{"compound": "2H-SiC", "space_group": "P63mc", "system": "+6.75% shear strain between [11-20] and [1-100]", "method": "mBEEF", "calculated band gap Eg [eV]": 2.31, "expt.": "unstrained SiC (2H, P63mc): band gap = 3.3 eV"}
{"compound": "MgCd5Se6", "space_group": "#146", "method": "hybrid DFT (HSE06)", "calculated band gap Eg [eV]": 1.88}
{"compound": "Ga7P5As2", "space_group": "#160", "method": "hybrid DFT (HSE06)", "calculated band gap Eg [eV]": 1.92}
{"compound": "VMoSi4", "space_group": "#12", "method": "hybrid DFT (HSE06)", "calculated band gap Eg [eV]": 0.00}
{"compound": "ScLa2Y", "space_group": "#123", "method": "HSEsol", "calculated band gap Eg [eV]": 0.00}
{"compound": "MnNi2", "space_group": "#227", "method": "HSEsol", "remark": "not the ground state", "calculated band gap Eg [eV]": 0.00}
{"compound": "Hg3SSe2", "space_group": "#36", "method": "CAM-B3LYP", "remark": "doubtful: the cells may be in different spin or electronic states, so their differences needn't come from the stated change", "calculated band gap Eg [eV]": 0.81}
{"compound": "Sr2CaRuO6", "space_group": "#87", "method": "hybrid DFT (HSE06)", "remark": "doubtful", "calculated band gap Eg [eV]": 0.66}
{"compound": "Rb2GeSeTe", "space_group": "P21/m", "method": "TASK", "calculated band gap Eg [eV]": 1.46}
{"compound": "Sc3NiCu2", "space_group": "#123", "system": "lattice parameters set to Sc3NiZn2 values", "method": "HSE03", "calculated band gap Eg [eV]": 0.00}
{"compound": "Al3GaS4Se2", "space_group": "#8", "system": "lattice parameters set to Al3InS4Se2 values", "method": "DFT (r2SCAN)", "calculated band gap Eg [eV]": 2.61}
{"compound": "cadmium sulfide", "space_group": "#136", "system": "uniaxial strain ε = -2.4% along [110]", "method": "hybrid DFT (HSE06)", "calculated band gap Eg [eV]": 1.96, "expt.": "unstrained CdS (wurtzite, P63mc): band gap = 2.53 eV (300 K)"}
{"compound": "ceria (CeO2)", "space_group": "#225", "system": "sheared by +3% between the [001] and [110] axes", "method": "WC", "calculated band gap Eg [eV]": 1.93, "expt.": "unstrained CeO2 (Fm-3m): band gap = 3.2 eV (bulk)"}
{"compound": "Ba2ZnF6", "space_group": "#164", "method": "DD-PBE0", "calculated band gap Eg [eV]": 10.83}
{"compound": "ordered GaSe0.5S0.5", "space_group": "#12", "method": "SCAN+rVV10", "calculated band gap Eg [eV]": 1.57}
{"compound": "Pt3Si2", "space_group": "#166", "method": "hybrid DFT (HSE06)", "calculated band gap Eg [eV]": 0.00}
{"compound": "Mg3HfZrTiN6", "space_group": "#5", "method": "DD-RSH-CAM", "calculated band gap Eg [eV]": 2.09}
{"compound": "CaPdF6", "space_group": "#225", "system": "+3% equibiaxial strain in (111), other strain components zero", "method": "hybrid DFT (HSE06)", "calculated band gap Eg [eV]": 4.21}
{"compound": "SrZn2", "space_group": "#129", "method": "hybrid DFT (HSE06)", "calculated band gap Eg [eV]": 0.00}
{"compound": "TaIr2Cu", "space_group": "I4/mmm", "method": "DFT-LDA", "calculated band gap Eg [eV]": 0.00}
{"compound": "elpasolite cesium sodium indium chloride", "method": "TPSSh", "calculated band gap Eg [eV]": 4.23, "expt.": "optical gap = 4.9 eV (powder, UV-vis absorption)"}
{"compound": "BSiSbN4", "space_group": "#146", "method": "hybrid DFT (HSE06)", "calculated band gap Eg [eV]": 4.06}
{"compound": "VPb2I6", "space_group": "#12", "method": "LC-ωPBE", "calculated band gap Eg [eV]": 6.84}
{"compound": "Hg2Pb2Te3Se", "space_group": "#42", "method": "HISS+SOC", "calculated band gap Eg [eV]": 0.39}